Calculated properties

compound	space group	case	theory	remark	result	experimental value
CsKHgTe (cesium potassium mercury telluride)	P4222, no. 93	-	HSE06	-	V/N 41.8 Å³/atom	-
VNbO4	Pmma	neutral Nb vacancy, 24-atom cell	mBEEF	-	spin polarization near the Fermi level 98.80 %; total magnetization of the cell 3 Bohr magnetons; highest spin magnetic moment among all atomic sites 1.111 Bohr magnetons	-
ordered Y3Ta0.5Nb0.5O7	C2, no. 5	-	r2SCAN	-	avg. distance from Ta to its 6 NNs 1.982 angstrom; avg. distance from Nb to its 6 NNs 1.981 angstrom	-
intermetallic PdNiZn5	P4/mmm, no. 123	aluminum on the nickel site, sublattice concentration 1/4	r2SCAN	-	substitution energy 0.70 eV	-
Al6P5Sb(100) surface	C2, no. 5	thickness t = 11.8 Å	HSE06	-	surface energy per unit area 0.96 J/m2	-
BSe	Fmm2, no. 42	2D form, number of layers: 1	v2-sregTM	-	reciprocal of the direction-averaged inverse hole effective mass 0.222 m₀	-
MoSn3S4Te4	Cm, no. 8	neutral molybdenum-on-tin antisite (3-fold site), supercell of 24 atoms	AM05	-	density of states within about 0.4 eV of the Fermi energy 0.511 states/eV per atom	-
intermetallic FePtCo2Mn8	Pm, no. 6	-	PBEsol	doubtful	formation energy from the elements -0.03 eV per atom	-
WP2 (tungsten phosphide)	C2/m, no. 12	-	r2SCAN+SOC	-	density of states within about 0.4 eV of the Fermi energy 0.296 states/eV per atom	-
intermetallic HfZrMo	-	slab model of the (100) surface, thickness ≈ 8 Å, Sc substituted for the outermost Zr	vdW-DF3-opt2	-	density of states within about 0.2 eV of the Fermi energy 1.386 states/eV per atom	-
intermetallic PtCu4Ga(10-10) surface	P-3m1, no. 164	thickness t = 10.8 Å	PBEsol	-	surface energy per unit area 1.45 J/m2	-
HfPt2S6 (hafnium platinum sulfide)	R-3, no. 148	2D form, 2L	r2SCAN+D3(BJ)	-	ionization potential (IP) 6.37 eV	-
TaSi2C3(100) surface	I-4m2, no. 119	thickness t = 6.3 Å	r2SCAN	-	avg. NN distance r_NN 1.886 angstrom; distance between the top and bottom atomic planes of the slab 5.643 angstrom; closest atom–atom distance 1.790 angstrom	-
intermetallic YRh2Zn4(001) surface	P42/mnm, no. 136	thickness t = 10.3 Å	HSE06	-	density of states within about 0.2 eV of the Fermi energy 0.355 states/eV per atom	-
NiAsO4	I41md	-	MACE-MPA-0 (machine-learned potential)	doubtful: the cell is unstable against strain in DFT	elastic stiffness constant C44 83.34 GPa; polycrystalline Poisson's ratio ν (Hill average) 0.318; polycrystalline longitudinal elastic wave velocity v_l 6.801 km/s; isotropic aggregate V_S 3.513 km/s; elastic Debye temperature θ_D 548.7 K	-
Cu2ZnSiSe4	P1, no. 1	-	r2SCAN	-	formation energy from the elements -0.48 eV per atom	-
intermetallic LaY2Sc2	-	slab model of the (101) surface, thickness ≈ 12 Å, indices referred to the ordered cell	HSE06	-	calculated band gap 0.00 eV	-
Zr2NbSi2	P4/mbm	neutral H interstitial, 30-atom cell, from the pure elements	r2SCAN+D3(BJ)-ATM	-	formation energy -0.92 eV	-
SnS2 (tin sulfide)	R-3m, no. 166	-	HSEsol	-	calculated largest E_g near the Fermi energy 2.176 eV; calculated energy separation between the highest filled and lowest empty states 2.176 eV	SnS2 (2H polytype, hexagonal layered, P-3m1): band gap 2.25 eV (single crystal, 300 K, FTIR optical absorption)
Cs2VCl4Br2	I4/mmm, no. 139	-	PBEsol	-	K_0 12 GPa	-
intermetallic MgSc3Fe2(110) surface	P4/mmm, no. 123	thickness t = 6.6 Å	r2SCAN	-	magnetic moment 0.50 μB/atom	-
intermetallic Ni3Ag5Au4In4	P-43m, no. 215	-	r2SCAN	-	formation energy from the elements -0.02 eV per atom	-
Sn3PtS6Se2	P3m1	neutral Pt-on-S antisite (site 2 of 6), 36-atom cell, from the pure elements	PET-OMat-S (machine-learned potential)	doubtful: it includes the strain energy of another functional's geometry	formation energy 1.11 eV	-
intermetallic Ag3Cu	P4/mmm, no. 123	-	HSE06	doubtful: it includes the strain energy of another functional's geometry	formation energy from the elements 0.04 eV per atom	-
purple gold (AuAl2)	-	nickel on the gold site, sublattice concentration 1/8	PET-OMat-S (machine-learned potential)	-	substitution energy -0.17 eV	-
intermetallic ZrNi4Ag	F-43m, no. 216	neutral missing silver atom, supercell size: 24 atoms, reference: pure elements	rVV10	-	formation energy 1.62 eV	-
TiPtNiZn	I-4m2	neutral Pt vacancy, 32-atom cell, from the pure elements	PET-MAD-S 1.6 (machine-learned potential)	-	formation energy 3.08 eV	-
V2CS2	P-3m1	sheet, 3 layers	PBEsol+DMFT	-	maximum dynamically screened moment of a d shell in the paramagnetic state 0.080 Bohr magnetons; maximum short-time (τ = 0) d-shell moment 1.746 Bohr magnetons; quasiparticle mass enhancement 1/Z 1.167	-
pyrite-type GeN2	-	arsenic on the germanium site, sublattice concentration 1/8	HSE06	-	calculated largest E_g near the Fermi energy 1.354 eV; calculated energy separation between the highest filled and lowest empty states 0.000 eV	-
Ba6IrPtAu2	R3	-	LDA	-	density of states within about 0.4 eV of the Fermi energy 0.662 states/eV per atom	-
Ta4AuSiC2	P-6m2	Cu substituting for Au, 1 in 4	r2SCAN	-	lattice parameter a 3.190 angstrom; unit cell dimension c 12.85 angstrom; ⟨d_NN⟩ (dopant site, 12-fold coordination) 3.015 angstrom; change in cell volume per atom -0.802 %	-
ordered Cd0.6Hg0.4Se0.2Te0.8(100) surface	Imm2, no. 44	thickness t = 9.1 Å	HSE06	-	calculated band gap 1.65 eV	-